Calculations on δ-Pd2Al3 (space group P-3m1) (at 4.5 GPa) with PET-OMAD-S (machine-learned potential) (remark: without LO-TO splitting) yield a maximum zone-center phonon frequency (no LO-TO splitting) of 357 1/cm.
Calculations on scheelite WCaO4 with vdW-DF-cx (remark: without LO-TO splitting) yield a maximum zone-center phonon frequency (no LO-TO splitting) of 903 1/cm. Experimentally, it has a highest zone-centre phonon of 912 cm⁻¹ (scheelite, single crystal, Raman, Ag mode).
With HSE06 hybrid DFT, we obtain for ZnInTlSiTe4 (space group I222) (+1.5% uniaxial strain along [100], other dimensions held) (remark: without LO-TO splitting) a maximum zone-center phonon frequency (no LO-TO splitting) of 357 1/cm.
With optPBE-vdW, we obtain for Sb4Se3 (space group R-3m) (-1% uniaxial strain along [1-100]) (remark: without LO-TO splitting) a maximum zone-center phonon frequency (no LO-TO splitting) of 188 1/cm.
Calculations on intermetallic MgSc2Ni (space group P4/mmm) with DFT (PBEsol) (remark: without LO-TO splitting) yield a maximum zone-center phonon frequency (no LO-TO splitting) of 244 1/cm.
With PET-OMat-S (machine-learned potential), we obtain for Al2Cu2NiIrTi2 (space group P-4m2) (remark: without LO-TO splitting) a maximum zone-center phonon frequency (no LO-TO splitting) of 331 1/cm.
Calculations on 2H-TaSe2 (+1.6% uniaxial strain along [1-100], other dimensions held) with r²SCAN+D3(BJ) (remark: without LO-TO splitting) yield a maximum zone-center phonon frequency (no LO-TO splitting) of 262 1/cm.
Calculations on intermetallic YZr2Rh (space group P4mm) with DFT (PBEsol) (remark: without LO-TO splitting) yield a maximum zone-center phonon frequency (no LO-TO splitting) of 192 1/cm.
With DFT (PBEsol), we obtain for HfWCu4 (space group F-43m) (remark: without LO-TO splitting) a maximum zone-center phonon frequency (no LO-TO splitting) of 348 1/cm.
With DFT (PBEsol), we obtain for Al2Ga4P3As3 (space group P-4m2) (remark: without LO-TO splitting) a maximum zone-center phonon frequency (no LO-TO splitting) of 431 1/cm.
Calculations on ordered Ga0.75Al0.25P0.5Sb0.5 (space group P3m1) (+2% uniaxial strain along [11-20], other dimensions held) with r2SCAN meta-GGA (remark: without LO-TO splitting) yield a maximum zone-center phonon frequency (no LO-TO splitting) of 421 1/cm.
Calculations on intermetallic Nb2Pd (space group Fmmm) (+1% biaxial strain in the (100) plane) with r2SCAN meta-GGA (remark: without LO-TO splitting) yield a maximum zone-center phonon frequency (no LO-TO splitting) of 220 1/cm.
With DFT (PBEsol), we obtain for SrMg2AsBi (space group P3m1) (on the lattice of CaMg2AsBi) (remark: without LO-TO splitting) a maximum zone-center phonon frequency (no LO-TO splitting) of 272 1/cm.
With PET-MAD-S 1.6 (machine-learned potential), we obtain for Pb3Ge2Si (space group Imm2) (remark: without LO-TO splitting) a maximum zone-center phonon frequency (no LO-TO splitting) of 358 1/cm.
With r2SCAN meta-GGA, we obtain for ordered AlP0.5As0.5 (space group R-3m) (+2.4% biaxial strain in the (0001) plane) (remark: without LO-TO splitting) a maximum zone-center phonon frequency (no LO-TO splitting) of 346 1/cm.
With DFT (PBEsol), we obtain for AgNO3 (space group R-3c) (remark: without LO-TO splitting) a maximum zone-center phonon frequency (no LO-TO splitting) of 442 1/cm.
With r2SCAN meta-GGA, we obtain for the zinc hafnium oxide ZnHfO3 (space group R-3) (remark: without LO-TO splitting) a maximum zone-center phonon frequency (no LO-TO splitting) of 670 1/cm.
Calculations on MgSiO3 post-perovskite (space group Cmcm) (+2.25% shear strain between [010] and [100]) with PET-OMat-S (machine-learned potential) (remark: without LO-TO splitting) yield a maximum zone-center phonon frequency (no LO-TO splitting) of 786 1/cm. Experimentally, unstrained MgSiO3 (R-3) has a highest zone-centre phonon of 802 cm⁻¹ (powder, 293 K, Raman spectroscopy).
With MACE-MPA-0 (machine-learned potential), we obtain for LaCoAl5 (space group P4/mmm) (remark: without LO-TO splitting) a maximum zone-center phonon frequency (no LO-TO splitting) of 364 1/cm.
Calculations on AuYSTe (space group R-3m) (on the lattice of LaAuSTe) with r²SCAN+D3(BJ) (remark: without LO-TO splitting) yield a maximum zone-center phonon frequency (no LO-TO splitting) of 277 1/cm.
With optB88-vdW, we obtain for the platinum telluride PtTe (space group R-3m) (+1.6% biaxial strain in the (0001) plane, other dimensions held) (remark: without LO-TO splitting) a maximum zone-center phonon frequency (no LO-TO splitting) of 159 1/cm. Measurements on PtTe (R-3m) find a highest zone-centre phonon of 185.1 cm⁻¹ (film, Raman).
With DFT (PBEsol), we obtain for the gadolinium copper manganese germanide GdCuMnGe2 (space group I-4m2) (-3.6% biaxial strain in the (100) plane) (remark: without LO-TO splitting) a maximum zone-center phonon frequency (no LO-TO splitting) of 293 1/cm.
With r2SCAN meta-GGA, we obtain for ZnBaOSe (space group P63mc) (remark: without LO-TO splitting) a maximum zone-center phonon frequency (no LO-TO splitting) of 593 1/cm.
With PET-OMAD-S (machine-learned potential), we obtain for In2Ga2AlP5 (space group Imm2) (remark: without LO-TO splitting) a maximum zone-center phonon frequency (no LO-TO splitting) of 420 1/cm.
With DFT-LDA, we obtain for YTeBr (space group Pmmn) (+2% biaxial strain in the (001) plane) (remark: without LO-TO splitting) a maximum zone-center phonon frequency (no LO-TO splitting) of 195 1/cm.
With PET-OMAD-S+D3(BJ) (machine-learned potential), we obtain for ZnSiO3 (space group R3c) (remark: without LO-TO splitting) a maximum zone-center phonon frequency (no LO-TO splitting) of 838 1/cm.
With BEEF-vdW, we obtain for Sc2PbS4 (space group R-3m) (remark: without LO-TO splitting) a maximum zone-center phonon frequency (no LO-TO splitting) of 303 1/cm.
Calculations on PtRh3 (space group Pm-3m) with HSE12s (remark: without LO-TO splitting) yield a maximum zone-center phonon frequency (no LO-TO splitting) of 239 1/cm.
Calculations on Sn3Se4Te2 (space group P-3m1) (+0.8% uniaxial strain along [11-20]) with r²SCAN+D3(BJ) (remark: without LO-TO splitting) yield a maximum zone-center phonon frequency (no LO-TO splitting) of 242 1/cm.
Calculations on Ge2N2O (space group Cmc21) (+1.6% biaxial strain in the (001) plane) with DFT (PBEsol) (remark: without LO-TO splitting) yield a maximum zone-center phonon frequency (no LO-TO splitting) of 872 1/cm.
With DFT (PBEsol), we obtain for SnCdP2 chalcopyrite (+4.5% shear strain between [001] and [100]) (remark: without LO-TO splitting) a maximum zone-center phonon frequency (no LO-TO splitting) of 340 1/cm.
With DFT (PBEsol), we obtain for HfNH (space group F-43m) (remark: without LO-TO splitting) a maximum zone-center phonon frequency (no LO-TO splitting) of 1184 1/cm.